DFT results

Crystal & Space group & Functional & Result & observed \\
\hline
Ba2BiLaO6 & R-3 & HSE06 & calculated smallest direct gap 3.942 eV & Ba2BiLaO6 (C2/m): band gap 1.6 eV (optical absorption) \\
SrAuO2 & C2/m & HSE06 & mean electron mass 0.54 m_e & - \\